Simulation summary

Task: estimate the hybrid DFT (HSE06) result for Li3AgCr2O8 (space group P-4).
Answer: computed minimum direct band gap 3.39 eV

Q: What does hybrid DFT (HSE06) give for O6 Sr1 V2 (space group C2/m, no. 12)?
A: The computed minimum direct band gap is 4.58 eV.

Q: What does hybrid DFT (HSE06) give for S2 Sb1 Tl1 (space group Cm, no. 8)?
A: The computed minimum direct band gap is 0.48 eV.
In the lab, S2 Sb1 Tl1 (P-1) shows a smallest direct gap of 1.69 eV (300 K, reflectivity).

Q: What does hybrid DFT (HSE06) give for Ca1 Cl4 Ge1 La2 (space group P-3m1, no. 164)?
A: The computed minimum direct band gap is 0.85 eV.

Q: What does hybrid DFT (HSE06) give for SmCrSe3 (space group Pnma) (remark: 4f levels left out)?
A: The computed minimum direct band gap is 0.68 eV.

Task: estimate the hybrid DFT (HSE06) result for Cu1 Ga3 P2 S2 (space group Pmn2<sub>1</sub>, no. 31).
Answer: computed minimum direct band gap 1.55 eV

Task: estimate the hybrid DFT (HSE06) result for CuAlO2 (space group R-3m).
Answer: computed minimum direct band gap 3.21 eV

Task: estimate the hybrid DFT (HSE06) result for F3 Sb1 (space group Ama2, no. 40).
Answer: computed minimum direct band gap 6.35 eV

Task: estimate the DFT (r2SCAN) result for F3 Y1 (space group R-3c, no. 167).
Answer: computed minimum direct band gap 8.01 eV

Q: What does hybrid DFT (HSE06) give for CaMgSi (space group P4/nmm)?
A: The computed minimum direct band gap is 0.47 eV.
As measured, CaMgSi (Pnma) has a band gap of 0.26 eV (photoemission).

Q: What does hybrid DFT (HSE06) give for ordered Ba<sub>0.5</sub>Ca<sub>0.5</sub>F<sub>4</sub> (space group P2/m, no. 10)?
A: The computed minimum direct band gap is 3.41 eV.

Q: What does hybrid DFT (HSE06) give for ordered LuCuSe<sub>1.5</sub>S<sub>0.5</sub> (space group P2<sub>1</sub>/m, no. 11)?
A: The computed minimum direct band gap is 2.33 eV.